With rev-vdW-DF2, we obtain for ZrSn3Se5Te3 (P3m1) a volume per atom of 28 Å3/atom.

Calculations on ordered Cd0.75Zn0.25Se (P-43m, #215) with HSE06@PBE yield a calculated direct band gap of 1.595 eV.

Calculations on Mn2Cu3NiO6 (C2/m, #12) with PBE+U yield a volume per atom of 12 Å3/atom.

With r²SCAN, we obtain for CoV2Se4 (C2/m, #12) (uniaxially strained by +2% along [100]) a lattice constant a of 12.99 Å, a unit-cell parameter b of 3.371 Å, a c-axis length of 6.119 Å, a density of 6.646 g/cm³, a ⟨d_NN⟩ of 2.424 Å and a shortest center-to-vertex distance in the Co coordination polyhedron of 2.407 Å.

Calculations on RuPtPdNi (Pmmm, #47) (+4.5% [001]/[010] shear strain) with PET-OMAD-S (machine-learned potential) yield a strain energy per atom of 11.24 meV per atom and a shear component of the stress tensor of 5.974 GPa.

With GGA-PBEsol, we obtain for Ga2Al2SiO8 (C2/m, #12) an electron effective mass of 0.34 m_e.

With r²SCAN, we obtain for rocksalt CdS (+1.5% (001) biaxial strain) a strain energy per atom of 3.484 meV per atom and a direction-averaged in-plane stress σ_ip (positive for tension) of 2.015 GPa.

Calculations on Ta3MoO6 (R3, #146) with GGA-PBE (remark: doubtful: it includes the strain energy of another functional's geometry) yield a formation energy per atom of -2.0 eV atom⁻¹.

With GGA-PBE, we obtain for Zr4Al2CO (P-3m1) a calculated band gap of 0.0 eV.

Calculations on TaRe (Cmmm, #65) (uniaxially strained by -0.5% along [010]) with GGA-PBE yield a volume per atom of 16 Å3/atom.

Calculations on ScGa2AlO6 (R3, #146) with GGA-PBE (remark: doubtful) yield an orientationally averaged effective hole mass (harmonic average) of 2.086 m_e.

With WC, we obtain for PbSrHf2O6 (Pmm2, #25) (remark: doubtful) an orientationally averaged effective hole mass (harmonic average) of 1.768 m_e.

Calculations on ZrSiC2 (P63mc, #186) with HSE06@PBE yield a calculated direct band gap of 1.658 eV.

Calculations on cubic perovskite PbTiO3 (at p = 16 GPa) with GGA-PBE yield a lattice constant a of 3.865 Å, a density of 8.714 g/cm³, a ⟨d_NN⟩ of 2.093 Å, a shortest center-to-vertex distance in the O coordination polyhedron of 1.933 Å, a largest O–ligand distance in the first coordination shell of 1.933 Å and a volumetric change of -7.500 %. Experiment gives PbTiO3 (cubic, Pm-3m) at ambient pressure a = 3.97 Å. Experiment gives PbTiO3 (tetragonal, P4mm) at ambient pressure a density of 7.94 g/cm³ (calculated from crystal structure).

Calculations on Sr3Hf2TiO9 (P4/mmm, #123) with r²SCAN yield a formation energy per atom of -3.6 eV atom⁻¹.

Calculations on RuCoIr (I4mm, #107) with r²SCAN yield a density of states within about 0.2 eV of the Fermi energy of 1.000 states/eV per atom, an average Fermi velocity of 4.444 10⁵ m/s, a spin polarization P close to the Fermi level of -12.42 % and a largest local magnetic moment (spin contribution) of 1.643 Bohr magnetons.

With revTPSS, we obtain for ordered Hf0.75Zr0.25O2 (I-42m, #121) (remark: doubtful: it includes the strain energy of another functional's geometry) a formation energy per atom of -3.5 eV atom⁻¹.

With revTPSS, we obtain for Cd5S2Se2Te (I-4m2, #119) (at p = 2 GPa) a calculated direct band gap of 0.741 eV.

With GGA-PBEsol, we obtain for Fe3CoPdNi7 (Pmm2, #25) (-0.75% (001) biaxial strain) a volume per atom of 11 Å3/atom.

Calculations on BaVO2S (P4/mmm, #123) with RPBE yield a magnetic moment per atom of 0.2 μ_B/atom.

Calculations on an ultrathin sheet of MoS2 (+1.6% equibiaxial in-plane strain) with REBO (force field) (remark: without LO-TO splitting) yield a maximum zone-center phonon frequency (no LO-TO splitting) of 498 cm⁻¹.

Calculations on W3Nb3Co7 (R3m, #160) with GGA-PBEsol yield a density of states within about 0.4 eV of the Fermi energy of 1.193 states/eV per atom.

With PBE+rVV10L, we obtain for SnPb3Te4 (Pm-3m, #221) (remark: without LO-TO splitting) a maximum zone-center phonon frequency (no LO-TO splitting) of 84 cm⁻¹. When Sn0.25Pb0.75Te (alloy, Fm-3m) is measured, the highest zone-centre phonon is 35.7 cm⁻¹ (film, 300 K, infrared reflectivity).

With LDA, we obtain for Ti2NbW3Al10 (P4mm, #99) (+1.5% (110) biaxial strain) a volume per atom of 15 Å3/atom.

With MACE-MPA-0 (machine-learned potential), we obtain for BaSiO3 (Amm2, #38) (+1% (001) biaxial strain) a strain energy per atom of 2.018 meV per atom and a direction-averaged in-plane stress σ_ip (positive for tension) of 2.284 GPa.

With SevenNet-0 (machine-learned potential), we obtain for Rb2PbO3 (Cmcm) (-0.8% uniaxial strain along [100]) a strain energy per atom of 0.242 meV per atom and a uniaxial normal stress (compression negative) of -0.454 GPa.

With GGA-PBE, we obtain for ScAsO4 (I-4, #82) a formation energy per atom of -2.2 eV atom⁻¹.

With GGA-PBE, we obtain for HfSe2O6 (P21/c, #14) a density of 4.721 g/cm³, a ⟨d_NN⟩ of 1.757 Å, a lattice constant a of 5.101 Å, a unit-cell parameter b of 8.846 Å, a c-axis length of 7.312 Å and a ∠(a, c) of the conventional cell of 112.8 degrees.

Calculations on ordered Hf0.5Zr0.5N (P-6m2, #187) with PET-OMAD-S (machine-learned potential) (remark: without LO-TO splitting) yield a maximum zone-center phonon frequency (no LO-TO splitting) of 636 cm⁻¹.

Calculations on Sr2HfTiO6 (Pmm2) (+1.5% biaxial strain in the (100) plane) with GGA-PBEsol yield a largest Hf–ligand distance in the first coordination shell of 2.120 Å and a strain component in the direction normal to (100) of -0.917 %.

Calculations on α-Ta5Si3 (-1% (110) biaxial strain) with GGA-PBEsol yield a density of states within about 0.4 eV of the Fermi energy of 0.361 states/eV per atom, a strain energy per atom of 4.551 meV per atom and a direction-averaged in-plane stress σ_ip (positive for tension) of -4.589 GPa.

With rigid-ion Morse (force field), we obtain for ordered Mg0.2Zn0.8O (R3m, #160) (-0.75% (0001) biaxial strain) a strain energy per atom of 1.022 meV per atom and a direction-averaged in-plane stress σ_ip (positive for tension) of -1.879 GPa.